crystal; space group; case; theory; average volume per atom [Å³/atom]; experiment
YAl3O6; R3; -; r2SCAN; 9.6; -
TiNbMo2 intermetallic; No. 225; -; r2SCAN+rVV10; 16.2; -
VCuCl2F; C2/m; at 1.5 GPa; BLYP; 18.7; -
CrPd3Co2O6 (chromium palladium cobalt oxide); No. 12; -; PET-OMat-S (machine-learned potential); 10.9; -
NaBa3N (sodium barium nitride); No. 194; -3% (10-10) biaxial strain; LDA; 36.1; -
ZrSiS; No. 129; +1.2% (001) biaxial strain; PBE; 17.4; unstrained ZrSiS (P4/nmm): volume 16.95 Å³/atom (diffraction)
Al4NPAs2; No. 8; +1.5% (001) biaxial strain; r2SCAN; 18.9; -
Co3Pt2Ni3 intermetallic; No. 115; +2% (001) biaxial strain; PBEsol; 11.9; -
ZnGa4 intermetallic; No. 125; -; PBEsol; 17.6; -
CSi7; No. 8; -0.75% (001) biaxial strain; PET-OMat-S (machine-learned potential); 17.3; -
MgCdZn2Te4; Pm; -2.25% biaxial strain in the (001) plane; PBE; 31.5; -
CdSnP2 (cadmium tin phosphide); No. 160; -1.5% uniaxial strain parallel to [0001]; PBE; 26.7; -